First-principles data

| Compound | Symmetry | System | Theory | Remark | Highest zone-center phonon frequency [cm⁻¹] | observed |
|---|---|---|---|---|---|---|
| Co6Al2BC | R-3m | - | PET-OMat-S (machine-learned potential) | without LO-TO splitting | 793 | - |
| WMoRuCo intermetallic | Pmm2 | - | SevenNet-l3i5 (machine-learned potential) | without LO-TO splitting | 216 | - |
| VInO3 | P63/mmc | - | MACE-MPA-0 (machine-learned potential) | without LO-TO splitting | 663 | - |
| CsScCuF6 (cesium scandium copper fluoride) | P312 | - | SevenNet-0 (machine-learned potential) | without LO-TO splitting | 453 | - |
| Au2Ag2Sn intermetallic | C2/c | - | PET-OMat-S (machine-learned potential) | without LO-TO splitting | 140 | - |
| Fe9Co2Pt | P4/mmm | - | LDA | without LO-TO splitting | 323 | - |
| CuIrNi2Al4 intermetallic | Pmm2 | - | MACE-MPA-0 (machine-learned potential) | without LO-TO splitting | 353 | - |
| CS2 | Cmce | under 2 GPa | PET-OMAD-S+D3(BJ) (machine-learned potential) | doubtful: it relaxed to a cell whose proportions differ from the given one's by over 8%; without LO-TO splitting | 1553 | CS2 (Cmce) at ambient pressure: highest zone-centre phonon = 1530 cm⁻¹ (ATR infrared) |
| LaCuOTe | P4/nmm | - | GGA-PBEsol | without LO-TO splitting | 403 | - |
| Cr4Co2CAs | P-3m1 | - | PET-OMat-S (machine-learned potential) | without LO-TO splitting | 714 | - |
| Li2CdSiS2Se2 | C2 | - | PET-MAD-S 1.6 (machine-learned potential) | without LO-TO splitting | 503 | - |
| KHI2 | R-3m | - | PET-OMat-S+D3(BJ) (machine-learned potential) | without LO-TO splitting | 854 | - |
| LuV2 intermetallic | P6/mmm | - | MACE-MPA-0 (machine-learned potential) | doubtful: it relaxed to a cell whose proportions differ from the given one's by over 8%; without LO-TO splitting | 118 | - |
| B1 InN | - | -1.6% equibiaxial strain in (001) | WC | without LO-TO splitting | 342 | InN (F-43m): highest zone-centre phonon = 457 cm⁻¹ (film, Raman scattering) |
| C2H2N2S | Pnma | at 8 GPa | r2SCAN+D3(BJ) | without LO-TO splitting | 3577 | - |
| InPS2Se2 | P1 | - | PET-OMat-S (machine-learned potential) | without LO-TO splitting | 507 | - |
| AuRh7 | Fm-3m | - | PET-MAD-S 1.6 (machine-learned potential) | without LO-TO splitting | 231 | - |
| Zr3Ir2PdAl3 | P-62m | - | PET-OMat-S (machine-learned potential) | without LO-TO splitting | 308 | - |
| Ba2PdIn7 intermetallic | P-4m2 | - | PET-OMAD-S (machine-learned potential) | without LO-TO splitting | 172 | - |
| Y6Ga2N (yttrium gallium nitride) | Fm-3m | - | HSE06 | without LO-TO splitting | 418 | - |
| Ti2Fe2In intermetallic | P4/mbm | - | PET-OMat-S (machine-learned potential) | without LO-TO splitting | 291 | - |
| HgZn3Se4 (mercury zinc selenide) | I-42m | - | GGA-PBEsol | without LO-TO splitting | 228 | - |
| SrZn5Se6 | C2/m | - | PET-OMat-S (machine-learned potential) | without LO-TO splitting | 224 | - |
| UWN4 (uranium tungsten nitride) | P4/mmm | +1% equibiaxial strain in (001) | r²SCAN | without LO-TO splitting | 743 | - |